Simulation summary

Ga4Sb2SnTe (No. 121), light: sun, lifetime: 1, gap: HSE06, bands: semilocal, shift: 0.08 by HSE06, with r2SCAN's spin-orbit correction and a shift set by hand (remark: with an input set by hand) -> calculated energy gap of the cell's light-absorbing material 0.55 eV
AgGaSe4Zn2 (No. 121) by the RPA on the bulk modulus (on r2SCAN's orbitals) -> bulk modulus K calculated within the RPA 64.3 GPa
Cu5O10P2 (No. 2) by r2SCAN+U -> highest magnetic moment on any atom 0.70 μB, saturation magnetisation μ_0M_s 0.00 T, energy of the lowest non-ferromagnetic order relative to the ferromagnetic state -15.8 meV per magnetic atom
MgZn2Se3 (Cc) by r2SCAN+rVV10 -> magnetization M 0.00 μB per atom
A15 GaNb3(221) surface by DFT (PBEsol) -> surface energy 2.24 J m⁻²
KMnO4 (P21/c), no spin by r2SCAN+rVV10 -> elastic shear modulus 13.8 GPa, E 35.6 GPa
Ca2GaSbS5 (Pnma), (210) surface by r2SCAN+rVV10 (remark: perhaps lowered by a distortion) -> surface energy 0.37 J m⁻²
ordered AlAs0.75P0.25(100) surface (No. 215) by r2SCAN meta-GGA -> surface energy 1.31 J m⁻²
B2MoTa (No. 38) by a learned potential, quasi-harmonic to first order, on a structure that the potential relaxed and DFT didn't -> thermal expansion coefficient along the c axis at 300 K from a machine-learned potential 4.8 ppm/K
AsCdPSi (No. 24) by a fit to the RPA's screening (on r2SCAN's bands) -> inverse screening length 1.22 Å⁻¹
GeScTe4(130) surface (No. 12) by r2SCAN meta-GGA -> surface energy 0.23 J m⁻²
wurtzite cobalt(II) oxide by r2SCAN+U -> mass per unit volume 5.21 g cm⁻³, formation energy ΔEcp relative to the most competing phases -72 meV atom⁻¹; vs experimental value: CoO (rock salt, Fm-3m): density 6.44 g/cm³ (303 K, X-ray density)
Se5Zr (No. 63) by r2SCAN+rVV10 -> mean atomic volume 26.3 Å^3/atom
C3SiZr4 (No. 194) by r2SCAN meta-GGA -> elastic shear modulus 134 GPa, E 324 GPa
F2Hg3Se2(110) surface (No. 199) by r2SCAN+rVV10 (remark: may be polar) -> surface energy 0.57 J m⁻²
wurtzite CdS (P63mc) by r2SCAN meta-GGA -> magnetization M 0.00 μB per atom
CsGdS4 (No. 125) by r2SCAN meta-GGA -> formation energy from the elements -1.42 eV per atom
AsNiV (No. 62) by r2SCAN+rVV10 -> magnetization M 0.00 μB per atom
YPt2B (P6222) by r2SCAN meta-GGA -> formation energy from the elements -1.10 eV per atom
half-Heusler PdSbSc by r2SCAN+rVV10 -> calculated lowest direct bandgap 1.25 eV
N3Y2Zr(10-12) surface (No. 164) by r2SCAN meta-GGA -> work function 1.74 eV
Ga2O4Sn (No. 40) by r2SCAN meta-GGA -> magnetization M 0.00 μB per atom
BeLiP (No. 129) by r2SCAN meta-GGA -> mean atomic volume 13.0 Å^3/atom; vs experimental value: volume 13.15 Å³/atom (diffraction)
CuOZr3 (No. 63) by r2SCAN meta-GGA -> bulk modulus B0 150 GPa
SiTc2W (No. 225) by r2SCAN meta-GGA -> formation energy from the elements -0.32 eV per atom
Ruddlesden–Popper O7Sr3Zr2 (No. 36) by r2SCAN meta-GGA -> mean atomic volume 14.8 Å^3/atom
BaSiSe3 (C2/m) by r2SCAN+rVV10 -> mass per unit volume 4.72 g cm⁻³, formation energy ΔEcp relative to the most competing phases 22 meV atom⁻¹, cohesive energy 4.36 eV per atom
Al4Mn (No. 87) by r2SCAN meta-GGA -> elastic shear modulus 43 GPa, E 111 GPa
SnP2S6 (R3) by HSE06 hybrid DFT -> calculated lowest direct bandgap 2.37 eV, bandgap calculated with spin–orbit coupling (SOC) 2.16 eV; vs experimental value: band gap 2.3 eV (layered rhombohedral R3, single crystal, UV-Vis-NIR transmission)
Na3O4Pt (No. 13) by r2SCAN meta-GGA (remark: the magnetic order is undecided) -> highest magnetic moment on any atom 0.32 μB, saturation magnetisation μ_0M_s 0.13 T, energy of the lowest non-ferromagnetic order relative to the ferromagnetic state -3 meV per magnetic atom
Li2ZnSiTe4 (I-42m) by HSE06 hybrid DFT -> calculated band gap Eg 1.82 eV
Ag3GaO8P2 (No. 12) by AFQMC on the volume (with the RPA's size correction) -> auxiliary-field QMC bulk modulus B 116.5 GPa, volume from auxiliary-field quantum Monte Carlo 11.64 Å^3/atom, auxiliary-field quantum Monte Carlo correction to the volume -1.4 %